## Tl2Hg3S4 (#15)
optB88-vdW results
ΔEf: -0.24 eV atom⁻¹

## anti-ReO3 copper nitride
r2SCAN+D3 results
ΔEf: 0.28 eV atom⁻¹
experiment: formation enthalpy = 17.7 kcal/mol

## KTaO3 (Pm-3m)
SCAN results
ΔEf: -2.92 eV atom⁻¹
experiment: formation enthalpy = -1408 kJ/mol (perovskite, powder, calorimetry)

## YCrO4 (I41/amd)
revTPSS results
ΔEf: -2.61 eV atom⁻¹

## 1T-HfTe2 (P-3m1)
AM05 results
ΔEf: -0.80 eV atom⁻¹

## ferberite (iron tungstate)
BLYP results
ΔEf: -1.93 eV atom⁻¹
experiment: formation enthalpy = -1155 kJ/mol (298 K)

## BaV6O11 (P63/mmc)
HSE06 results
ΔEf: -2.78 eV atom⁻¹

## Cs2MgGe3Se8 (P212121)
vdW-DF3-opt2 results
ΔEf: -0.71 eV atom⁻¹

## full-Heusler Pd2MnSn
r2SCAN, corrected for spin-orbit coupling results
ΔEf: -0.52 eV atom⁻¹

## spherocobaltite (cobalt carbonate)
LDA results
ΔEf: -1.32 eV atom⁻¹
experiment: formation enthalpy = -713 kJ/mol (298 K)

## UB2 (P6/mmm)
PBEsol results
ΔEf: -0.59 eV atom⁻¹
experiment: formation enthalpy = -164.4 kJ/mol (298.15 K, fluorine combustion calorimetry)

## blue bronze K3Mo10O30
vdW-DF3-opt2 results
ΔEf: -2.17 eV atom⁻¹

## strontianite (SrCO3) (Pnma)
rev-vdW-DF2 results
ΔEf: -2.42 eV atom⁻¹
experiment: formation enthalpy = -1220.1 kJ/mol (298 K)

## SmRh2 (Fd-3m)
BEEF-vdW, with its ensemble's spread results
ΔEf: -0.71 eV atom⁻¹
experiment: formation enthalpy = -196.5 kJ/mol (direct synthesis calorimetry at 1273 K)

## melilite-type strontium magnesium disilicate
r2SCAN+D4 results
ΔEf: -3.28 eV atom⁻¹
experiment: formation enthalpy = -921.74 kcal/mol (298 K)

## defect chalcopyrite cadmium indium telluride
HSE06, corrected for spin-orbit coupling results
ΔEf: -0.50 eV atom⁻¹

## Mn15Si26 (I-42d)
B3LYP results
ΔEf: 0.23 eV atom⁻¹

## orthorhombic perovskite lanthanum scandate
vdW-DF2 results
ΔEf: -3.89 eV atom⁻¹

## Cs2CuNbSe4 (Fddd)
MS2 results
ΔEf: -1.02 eV atom⁻¹

## B1 calcium telluride
LDA results
ΔEf: -1.72 eV atom⁻¹
experiment: formation enthalpy = -63 kcal/mol

## CsCl-type ScPd
PET-OMat (a learned potential that was trained on PBE), at its own relaxed structure and not DFT's results
ΔEf: -0.89 eV atom⁻¹
experiment: formation enthalpy = -178 kJ/mol (give or take 0.023, by direct synthesis calorimetry)

## alpha-SnSe (Pnma)
optB86b-vdW results
ΔEf: -0.47 eV atom⁻¹
experiment: formation enthalpy = -94.1 kJ/mol (298 K)

## HgIn2S4 (mercury indium sulfide) (#227)
r2SCAN+rVV10, corrected for spin-orbit coupling results
ΔEf: -0.66 eV atom⁻¹

## rutile osmium dioxide
rVV10 results
ΔEf: -1.12 eV atom⁻¹
experiment: formation enthalpy = -1.018 eV/atom (298 K, Kubaschewski thermochemical tables)